crystal, space group, case, functional, remark, result, lab value
tetragonal Ta₂NbSb, No. 131, "neutral Va_{Sb}, 32-atom supercell, elemental reference states", PET-MAD-S 1.6 (machine-learned potential), -, E_f 4.66 eV, -
massicot (lead(II) oxide), -, -, rev-vdW-DF2, doubtful, orientationally averaged effective hole mass (harmonic average) 2.203 m₀, -
cubic MnCo₂Ge, No. 225, -, DFT-r2SCAN, -, DOS near E_F (about ±0.4 eV) 0.344 states/eV per atom; spin polarisation of the electronic states near the Fermi level 66.41 %; maximum spin magnetic moment on a single atom 3.234 μB, "ordered moment = 3.25 μB (for Mn, XMCD)"
monoclinic Fe₅Ni, No. 12, "(010) facet, 7.3 Å thin film", DFT-HSE06, not the ground state, work function φ 3.68 eV, -